With DFT-PBE, we obtain for the (100) facet of Ge₅C [Imm2, orthorhombic] (thickness t = 3.8 Å) an EA of 4.04 eV.
Calculations on a sheet of Janus PtSSe [P3m1] (5 layers) with DFT (LDA) yield a D(E) averaged from about 0.2 eV below to about 0.2 eV above EF of 0.169 states/eV per atom.
With DFT-PBEsol, we obtain for the (110) facet of ordered Ge₀.₅Si₀.₅O₂ [C222₁, orthorhombic] (thickness t = 15.0 Å) a mean nearest-neighbour distance of 1.646 Å, a film thickness measured between the outermost atomic centers of 13.89 Å and a shortest interatomic distance d_min of 1.604 Å.
With DFT-PBE, we obtain for Sb substituting for Mg in Mg₂SrN₂ [P3̄m1, trigonal] (5.56% Sb doping) (remark: doubtful) a total magnetic moment per cell of 0.405 Bohr magnetons and a maximum spin magnetic moment on a single atom of 0.017 Bohr magnetons.
Calculations on ZrTiSr₂O₆ [P4/mmm, tetragonal] with rigid-ion Morse (force field) yield a cell volume per atom of 13.2 Å3/atom.
With DFT-PBEsol, we obtain for Nb substituting for Hf in ordered Hf₀.₅Ti₀.₅O₂ [I4̄m2, tetragonal] (1-in-5 replacement) (remark: doubtful) a total magnetic moment per cell of 0.117 Bohr magnetons and a maximum spin magnetic moment on a single atom of 0.024 Bohr magnetons.
Calculations on the (100) surface of Cd4HgTe5 [I-4] (5.1 Å film) with PET-MAD-S 1.6 (machine-learned potential) yield a surface formation energy of 0.40 J m-2.
Calculations on InAl3O6 [R3] with hybrid DFT (HSE06) yield a theoretical maximum gap around the Fermi energy of 5.230 eV and a theoretical energy gap between occupied and unoccupied states of 5.230 eV.
With DFT-PBEsol, we obtain for As substituting for P in AlGa3P4 [P-42m] (under +2.4% of biaxial strain in the (001) plane, 1 in 16) a ΔE_sub of 0.19 eV.
Calculations on Ga substituting for Sb in half-Heusler NiMnSb [F-43m] (1 in 8) with DFT-PBEsol yield a unit cell dimension a of 5.776 Å, an average nearest-neighbor distance at the 4-coordinate dopant site of 2.476 Å and a relative change in volume per atom of -2.279 %.
Calculations on zinc-blende CdSe with DFT-PBEsol yield a formation energy of -0.56 eV/atom. As measured, CdSe (P63mc) has a formation enthalpy of -136.1 kJ/mol (298 K).
Calculations on C15 ZrCo2 [Fd-3m] with DFT (r2SCAN) yield a D(E) averaged from about 0.4 eV below to about 0.4 eV above EF of 1.199 states/eV per atom.
With WC, we obtain for ZnCd₂S₃ [C2, monoclinic] a theoretical Eg of 1.21 eV.
Calculations on the (010) facet of LiNaSb₂Se₄ [Cm, monoclinic] (thickness t = 8.6 Å) with PET-OMat-S (machine-learned potential) yield a surface formation energy of 0.16 J m-2.
With DFT-PBE, we obtain for ZrSiO₄ [P2, monoclinic] (remark: doubtful: it includes the strain energy of another functional's geometry) a formation energy of -3.00 eV/atom. When ZrSiO4 (zircon, I41/amd) is measured, the formation enthalpy is -2033.4 kJ/mol.
With rVV10, we obtain for the (110) facet of L10 FeNi [P4/mmm, tetragonal] (thickness t = 10.7 Å) a magnetic moment of 1.62 Bohr magnetons per atom.
Calculations on a neutral vacant Hf site (14-fold site) in ZnHf₃N [Cmcm, orthorhombic] (supercell size: 30 atoms) with revPBE yield a D(E) averaged from about 0.4 eV below to about 0.4 eV above EF of 0.615 states/eV per atom.
Calculations on SnTiS₂Se₂ [P2/m, monoclinic] with PBE+D3(BJ) yield a formation energy of -0.78 eV/atom.
With PBE+D3(BJ), we obtain for the (010) surface of Al4P3As [Cm] (3.9 Å film) a valence band maximum below the vacuum level of 5.75 eV.
With PET-OMat-S (machine-learned potential), we obtain for a nanosheet of Bi₂Sb₂TeSe₅ a formation energy of -0.28 eV/atom.
Calculations on P substituting for C in Zr₅C₂N₃ [R3̄m, rhombohedral] (16.7% P doping) with DFT-PBE yield a unit cell dimension a of 3.319 Å, a length of lattice vector c of 40.48 Å, an average nearest-neighbor distance at the 6-coordinate dopant site of 2.498 Å and a relative change in volume per atom of 2.841 %.
Calculations on the (100) facet of C54 TiGe₂ (thickness t = 6.3 Å) with DFT-PBEsol yield a work function φ of 4.07 eV.
With PET-MAD-S 1.6 (machine-learned potential), we obtain for Mg3Cu5 [Amm2] a lowest zone-center optical phonon frequency (negative if imaginary) of 96.47 cm⁻¹.
With DFT-PBEsol, we obtain for ordered In₀.₇₅Ga₀.₂₅P [P4̄3m, cubic] a theoretical Eg of 0.77 eV. In the lab, In0.75Ga0.25P (P63mc) shows a band gap of 1.6 eV (nanostructure, 10 K, photoluminescence assigned to band-to-band emission).